DFT results

Calculations on HoAu2 [No. 139] with GGA-PBE yield an average volume per atom of 20.9 Å³/atom. In the lab, it shows a volume of 20.15 Å³/atom (diffraction).

With r2SCAN+D4, we obtain for AuIn2 [Fm-3m] an average volume per atom of 23.3 Å³/atom. In experiments on it, the volume is 22.91 Å³/atom (diffraction).